formula; space group; case; method; remark; result; experimental value
GeZrO4; R-3m, #166; in the unit cell of HfZrO4; DFT-PBEsol; -; "mean nearest-neighbor separation 2.144 Å; ⟨d⟩ from the Ge site to its 8 NNs 2.148 Å"; -
Ga2Ru; P4/mmm; -; SevenNet-l3i5 (machine-learned potential); -; "polycrystalline shear modulus in the Voigt-Reuss-Hill approximation 44.53 GPa; polycrystalline Young's modulus (Hill) 120.1 GPa; stiffness matrix element C11 228.7 GPa; stiffness matrix element C12 44.55 GPa; stiffness matrix element C13 104.9 GPa; stiffness matrix element C33 241.2 GPa"; -
LiPtGa2; Fm-3m; -; DFT-PBEsol; -; "theoretical density 10.05 g cm⁻³; mean nearest-neighbor separation 2.636 Å; a 6.088 Å; ⟨d⟩ from the Pt site to its 8 NNs 2.636 Å"; a = 6.055 Å (diffraction)
Sn2CGe; P-4m2; -; DFT (LDA); -; Debye temperature derived from elastic moduli 335.0 K; -
Sn4Ge9Si3; P3m1, #156; -; PET-OMAD-S (machine-learned potential); -; "polycrystalline shear modulus in the Voigt-Reuss-Hill approximation 30.63 GPa; polycrystalline Young's modulus (Hill) 78.15 GPa; stiffness matrix element C11 100.4 GPa; stiffness matrix element C12 39.55 GPa; stiffness matrix element C13 31.56 GPa; stiffness matrix element C33 116.3 GPa"; -
Ga2InAs3; Imm2, #44; -; GFN1-xTB (tight binding); -; volume 24.4 A^3/atom; -
ScAlN2; R-3m, #166; P = 12 GPa; DFT-PBEsol; -; volume 9.3 A^3/atom; -
PbCd5S2Se4; Cm; -; DFT-r2SCAN; doubtful; reciprocal of the direction-averaged inverse hole effective mass 0.959 m_0; -